Compound & Space group & System & Functional & Calculated band gap [eV] & experimental value \\
\hline
Al₅P₃As₂ & Imm2, orthorhombic & at p = 4 GPa & PBEsol & 1.2 & - \\
CuAu-type AgInS₂ & - & - & GW (G₀W₀@HSE06) & 1.6 & AgInS2 (phase not stated): band gap 1.9 eV (300 K, thermal gap) \\
SrCaNi₂Ag₂Si₄ & C222, orthorhombic & - & PBEsol & 0.0 & - \\
ZrSHCl & R3m & - & HSEsol & 2.9 & - \\
Rh2O3(II)-type Ga₂O₃ & - & - & DD-r2SCANH & 5.3 & Ga2O3 (β, monoclinic): band gap 4.6 eV (direct, approximate) \\
ZrGeO4 & I41/a & -1.5% biaxial strain in the (001) plane & PBEsol & 4.0 & - \\
Pt & Fm-3m & - & HSEsol+SOC & 0.0 & band gap 0 eV (a metal, no gap) \\
Cu3Au-type Ni₃Sn & - & +3% equibiaxial strain in (001) & revTPSS & 0.0 & unstrained Ni3Sn (P63/mmc): band gap 0 eV (a metal, no gap) \\
LiCu₃TiTe₄ & P4̄3m, cubic & - & HISS & 2.0 & band gap 1.34 eV (powder, diffuse reflectance) \\
wurtzite AlN & P6₃mc, hexagonal & - & DD-r2SCANH & 6.6 & band gap 6.2 eV (wurtzite, 298 K) \\
K₆F₄BrCl & C2/m, monoclinic & - & PBEsol & 4.9 & - \\
rocksalt CaTe & - & +3% equibiaxial strain in (110) & PBE0 & 3.0 & unstrained CaTe (Fm-3m): optical gap 4.1 eV \\
V₂MoCr & Fm3̄m, cubic & +0.75% uniaxial strain parallel to [110] & LDA & 0.0 & - \\
CaZn₂PBr₃ & Pm, monoclinic & - & DD-RSH-CAM & 3.7 & - \\
stannite Cu₂HgSnTe₄ & - & +0.75% equibiaxial strain in (001) & r2SCAN0 & 1.2 & - \\
NbSn₂ & I4/mcm, tetragonal & - & HSEsol+SOC & 0.0 & NbSn2 (Fddd): band gap 0 eV (a metal, no gap) \\